Calculated properties

DFT-PBEsol gives rosiaite-type lead metaantimonate (+1% biaxial strain in the (0001) plane) (remark: without LO-TO splitting) a highest optical phonon frequency at Γ of 628 cm^-1.
PET-MAD-S 1.6 (machine-learned potential) gives LaLiSi3 in I4mm (remark: without LO-TO splitting) a highest optical phonon frequency at Γ of 476 cm^-1.
DFT-PBEsol predicts that hexagonal thallium metal (Tl) in P6₃/mmc (at 1 GPa) (remark: without LO-TO splitting) has a highest optical phonon frequency at Γ of 94 cm^-1.
PET-OMAD-S (machine-learned potential) predicts that rhombohedral Al4C3 in R-3m (at 10 GPa) (remark: without LO-TO splitting) has a highest optical phonon frequency at Γ of 901 cm^-1. Experimentally, Al4C3 (R-3m) has a highest zone-centre phonon of 864 cm⁻¹ (the highest of six Raman-active modes, at room temperature, by Raman spectroscopy, on a powder).
DFT-PBEsol gives tetragonal C₃HfTi₂ in I4/mmm (remark: without LO-TO splitting) a highest optical phonon frequency at Γ of 678 cm^-1.
PET-OMAD-S (machine-learned potential) predicts that wurtzite boron phosphide (at 4 GPa) (remark: without LO-TO splitting) has a highest optical phonon frequency at Γ of 807 cm^-1. In the lab, BP (zinc blende, F-43m) at ambient pressure shows a highest zone-centre phonon of 794 cm⁻¹ (300 K, Raman scattering).
PET-OMAD-S (machine-learned potential) gives tetragonal AlInP₂ in P-4m2 (remark: without LO-TO splitting) a highest optical phonon frequency at Γ of 408 cm^-1.
DFT-PBEsol predicts that LiAlSi in F-43m (-2% biaxial strain in the (110) plane) (remark: without LO-TO splitting) has a highest optical phonon frequency at Γ of 401 cm^-1.
rev-vdW-DF2 predicts that Heusler Ag₂LiSn (remark: without LO-TO splitting) has a highest optical phonon frequency at Γ of 268 cm^-1.
DFT (LDA) gives cubic AlCu₂Li in Fm-3m (remark: without LO-TO splitting) a highest optical phonon frequency at Γ of 446 cm^-1.
PET-OMAD-S (machine-learned potential) predicts that magnesite (MgCO3) in R-3c (remark: without LO-TO splitting) has a highest optical phonon frequency at Γ of 1434 cm^-1. When it is measured, the highest zone-centre phonon is 1446 cm⁻¹ (single crystal, Raman).
PET-OMAD-S (machine-learned potential) predicts that L12 YPt3 in Pm-3m (-1% biaxial strain in the (001) plane) (remark: without LO-TO splitting) has a highest optical phonon frequency at Γ of 205 cm^-1.
PET-OMAD-S+D3(BJ) (machine-learned potential) predicts that In2SeS in R3m (remark: without LO-TO splitting) has a highest optical phonon frequency at Γ of 275 cm^-1.
DFT-PBEsol gives tetragonal Al₂NiRu in P4/mmm (on the lattice of RuNiSi2) (remark: without LO-TO splitting) a highest optical phonon frequency at Γ of 433 cm^-1.
DFT-PBEsol predicts that CrB-type nickel monoboride (+2% biaxial strain in the (001) plane) (remark: without LO-TO splitting) has a highest optical phonon frequency at Γ of 798 cm^-1.
DFT-r2SCAN gives rhombohedral HgO₂Pb in R-3m (on the lattice of BaHgO2) (remark: without LO-TO splitting) a highest optical phonon frequency at Γ of 580 cm^-1.
DFT-r2SCAN predicts that cubic ReW in Pm-3m (remark: without LO-TO splitting) has a highest optical phonon frequency at Γ of 87 cm^-1.
DFT-PBEsol gives AuCu3-type YIn3 in Pm-3m (-0.5% biaxial strain in the (001) plane) (remark: without LO-TO splitting) a highest optical phonon frequency at Γ of 169 cm^-1.
DFT-PBEsol gives chalcopyrite copper gallium disulfide (remark: without LO-TO splitting) a highest optical phonon frequency at Γ of 355 cm^-1. As measured, CuGaS2 (I-42d) has a highest zone-centre phonon of 372 cm⁻¹ (chalcopyrite, Raman spectroscopy).
DFT (LDA) gives cubic GePb in F-43m (on the lattice of SnGe) (remark: without LO-TO splitting) a highest optical phonon frequency at Γ of 215 cm^-1.
PET-OMAD-S (machine-learned potential) predicts that AuGaO2 in P63/mmc (remark: without LO-TO splitting) has a highest optical phonon frequency at Γ of 683 cm^-1.
PET-MAD-S 1.6 (machine-learned potential) gives Al4P3As in R3m (remark: without LO-TO splitting) a highest optical phonon frequency at Γ of 466 cm^-1.
SevenNet-0 (machine-learned potential) predicts that tetragonal CHfN₃Ti₃ in P4mm (remark: without LO-TO splitting) has a highest optical phonon frequency at Γ of 604 cm^-1.
DFT-PBE predicts that δ′-NbN in P63/mmc (+1% biaxial strain in the (0001) plane) (remark: without LO-TO splitting) has a highest optical phonon frequency at Γ of 625 cm^-1.